DFT results

Compound  Space group  Case  Method  Remark  Result  experiment
TiAuGa  F-43m, cubic  -  DFT-PBEsol  doubtful  hole effective mass (harmonic mean over directions) 0.921 m₀  -
Ba3CdO4  Cmmm, orthorhombic  on the lattice of Ba3SrO4  DFT-HSE06  -  calculated energy gap 2.55 eV  -
CrIr3  Pm-3m, cubic  -  vdW-DF2  -  average volume per atom 15.1 Å3/atom  -
Ag2ScSn  P4/mmm  -  DFT-HSE06  doubtful: it includes the strain energy of another functional's geometry  formation energy -0.30 eV per atom  -
NaLiTe  P4/nmm, tetragonal  -  rSCAN  -  average volume per atom 25.2 Å3/atom  NaLiTe (Pnma): volume = 25.07 Å³/atom (diffraction)
Zr2RhAu  P4/mmm  -  DFT-PBEsol  -  average volume per atom 17.9 Å3/atom  -
SnHfV2S8  P2/m, monoclinic  on the lattice of SnHfNb2S8  rVV10  -  near-Fermi-level density of states (DOS, window half-width ≈ 0.4 eV) 0.567 states/eV per atom; electron spin polarization in an energy window around EF 67.10 %; maximum site-projected spin moment 1.130 μB  -
LiScNiPb  F-43m, cubic  -  DFT-r2SCAN  -  hole effective mass (harmonic mean over directions) 0.320 m₀; modulus of rigidity (Hill average) 57.59 GPa; Hill-averaged Young's modulus 142.3 GPa; elastic constant C11 145.1 GPa; elastic constant C12 61.79 GPa  -
TiSi3C4  P3m1, trigonal  +1.6% uniaxial strain along [1-100]  GFN1-xTB (tight binding)  -  average volume per atom 11.4 Å3/atom  -
ScAlCO  P63mc, hexagonal  +0.8% uniaxial strain along [1-100]  DD-RSH-CAM  -  calculated min. direct gap 3.691 eV  -
NaCrTiS4  Cm, monoclinic  at 5 GPa  DFT (LDA)  -  maximum site-projected spin moment 2.488 μB  -
Al5P3As2  R3m  -2.4% biaxial strain in the (0001) plane  rSCAN  -  calculated energy gap 1.42 eV  -
LaC8  P6/mmm, hexagonal  -  optB86b-vdW  -  near-Fermi-level density of states (DOS, window half-width ≈ 0.2 eV) 0.190 states/eV per atom  -
LuSeF  Cmcm, orthorhombic  -  DFT (LDA)  doubtful: it includes the strain energy of another functional's geometry  formation energy -2.89 eV per atom  -
NbPdAl  I4mm, tetragonal  -  RPA@r²SCAN  -  formation energy -0.60 eV per atom  -
BaPdZn2  R-3m, rhombohedral  +2.4% biaxial strain in the (0001) plane  DFT-PBEsol  without LO-TO splitting  highest optical phonon frequency at Γ 157 1/cm  -
Sr3Ca3GeO8  C2/m, monoclinic  -  DFT-PBEsol  -  ε(0) 17.2  -
InHCl  I4/mmm, tetragonal  -  PET-MAD-S 1.6 (machine-learned potential)  -  average volume per atom 25.4 Å3/atom  -
Rh2NiZn4  I4/mmm, tetragonal  -  DFT-HSE06  without LO-TO splitting  highest optical phonon frequency at Γ 287 1/cm  -
SnZnS2  P-3m1, trigonal  -  DFT-PBEsol  -  modulus of rigidity (Hill average) 29.25 GPa; Hill-averaged Young's modulus 77.35 GPa; elastic constant C11 104.5 GPa; elastic constant C12 41.27 GPa; elastic constant C13 53.56 GPa; elastic constant C33 167.4 GPa  -
TiS  P63/mmc  -1.2% uniaxial strain along [1-100]  DFT-PBEsol  without LO-TO splitting  highest optical phonon frequency at Γ 363 1/cm  -
HfZrSiP  R3m, rhombohedral  -  DFT-r2SCAN  -  ρ(300 K) 118.3 μΩ-cm  -
Sr2AlBiO6  I4/m, tetragonal  -  SevenNet-0 (machine-learned potential)  -  lowest zone-centre optic mode frequency (negative when imaginary) -50.42 1/cm  -
Sn7Ge6Pb3  Pm, monoclinic  -  DFT-PBEsol  -  formation energy 0.12 eV per atom  -